RPBE-D3//r2SCAN+rVV10 run on ClF3 adsorbed on H-terminated Si(111), with one H on each top Si atom, undissociated, 0.87 molecules/nm² (remark: not checked against measurements; at best metastable, as a reacted form is lower in r2SCAN+rVV10) finished: electronic adsorption energy ΔE_ads, exothermic negative = -0.31 eV
one-shot HSE06 on r2SCAN+rVV10 orbitals and geometries run on free-standing slab model of the anatase (I41/amd) TiO2 (110) surface containing 8 cation layers, pristine surface (remark: this method missed its lab check; the k-mesh can miss a band edge) finished: ionization energy (IE) from the bulk VBM to the mean vacuum level of the two faces = 7.89 eV
PBEsol + non-self-consistent spin-orbit coupling on rescaled r2SCAN geometries run on cubic Au [Fm-3m], freestanding 0.44 nm (110) film, at 300 K, for charge transport in the [1-10] direction in a slab of 3 atomic planes (remark: not checked against measurements) finished: width-normalized ballistic conductance at ΔE_F = -0.2 eV = 5.56 G₀/nm, width-normalized ballistic conductance at ΔE_F = -0.1 eV = 5.68 G₀/nm, width-normalized ballistic conductance at ΔE_F = +0.1 eV = 5.86 G₀/nm, width-normalized ballistic conductance at ΔE_F = +0.2 eV = 5.95 G₀/nm
DFT-r2SCAN run on tetragonal zirconium copper silicide Zr3Cu4Si6 [I4/mmm] finished: a = 3.712 angstrom, lattice parameter c = 28.210 angstrom; vs lab value: a = 3.738, c = 28.223 Å (diffraction)
DFT-HSE06 run on near-interface Si vacancy in a pseudomorphic Si0.75Ge0.25/Si(001) heterostructure, distance into Si0.75Ge0.25 from interface 1: 0.7 Å, first coordination shell of 1 Ge and 3 Si (remark: one site in one model) finished: total spin moment in charge state 0 = 0.00 Bohr magnetons, shortest Si-Si distance across the vacancy in charge state 0 = 2.89 angstrom
r2SCAN + harmonic transition-state theory run on hexagonal Ru [P63/mmc], diffusion of interstitial P, direction of maximum diffusivity [001], in P2 at 1 bar, extrapolated from infinite dilution, compound phases not considered (remark: not checked against measurements; the small cell strains the interstitial, raising its energy; the small cell strains the saddle, raising its energy) finished: log10 permeability in atoms/(m·s) at 100 °C = -28.3, log10 permeability in atoms/(m·s) at 400 °C = -8.0, log10 permeability in atoms/(m·s) at 800 °C = 1.5
r2SCAN with semicore states run on InGaZnO4 in the amorphous state, O atom (bonded to 2 In and 1 Zn at 1.88 to 2.10 Å), defect-free, melt-quenched sample 3 (remark: such values missed their lab check; a learned potential made the glass) finished: NQCC C_Q for ¹⁷O = 5.02 MHz
DFT-PBEsol run on gallium nitride GaN, B_Ga defect, uncharged (remark: from a small supercell, whose images affect the defect strongly) finished: smallest eigenvalue of the on-site force-constant matrix of B = 16.3 eV/Å², middle eigenvalue of the on-site force-constant matrix of B = 16.5 eV/Å², maximum principal value of the onsite force-constant tensor Φ_ii of the boron atom = 16.5 eV/Å²